GFN1-xTB (tight binding) predicts that WMo3S6Se2 (Cm) (at 2 GPa) (remark: doubtful: it relaxed to a cell whose proportions differ from the given one's by over 8%) has a hole mass (harmonic mean over directions) of 0.792 m_e.
DFT (PBEsol) gives SiC (Cm) a volume of 11 Å³ per atom. Experimentally, SiC (R3m) has a volume of 10.33 Å³/atom (diffraction).
DFT (PBE) gives TaNbS5 (Cm) a mean electron effective mass of 0.64 electron masses.
DFT (PBE) predicts that YLuO3 (Pm-3m) has a mean electron effective mass of 0.58 electron masses.
DFT (PBE) predicts that ScHf2TaO8 (I-4) has a calculated smallest direct gap of 4.017 eV.
DFT (PBE) gives TiNbNi4Al2 (R-3m) (at the lattice parameters of TiNbRu4Al2) a mean distance to the nearest neighbour of 2.632 Å and a mean distance from the Ni site to its 8 nearest neighbours of 2.658 Å.
DFT (PBE) gives NiAs-type IrSn (P63/mmc) (+3% uniaxial strain along [1-100]) a volume of 20 Å³ per atom. Experimentally, unstrained IrSn (P63/mmc) has a volume of 19.05 Å³/atom (diffraction).
DFT (PBE) predicts that Ti4PtSi3 (Pm) (-3% uniaxial strain along [001]) has a calculated band gap of 0.0 eV.
DFT (PBE) gives Pt3Ag (Pm-3m) a mean Fermi velocity of 4.420 10⁵ m/s.
DFT (PBE) gives Ba2LaCu2InO7 (Pmm2) a volume of 15 Å³ per atom.
DFT (PBE) gives Heusler Rh2CuSn (Fm-3m) ((001)-plane biaxial strain: +3.6%, cell clamped out of plane) a lowest optical phonon at the zone centre (negative if imaginary) of 122.5 cm⁻¹.
DFT (PBEsol) gives Hf4TiO10 (C2/m) (at the lattice parameters of Hf4ZrO10) a mean distance to the nearest neighbour of 2.145 Å and a mean distance from the Ti site to its 8 nearest neighbours of 2.134 Å.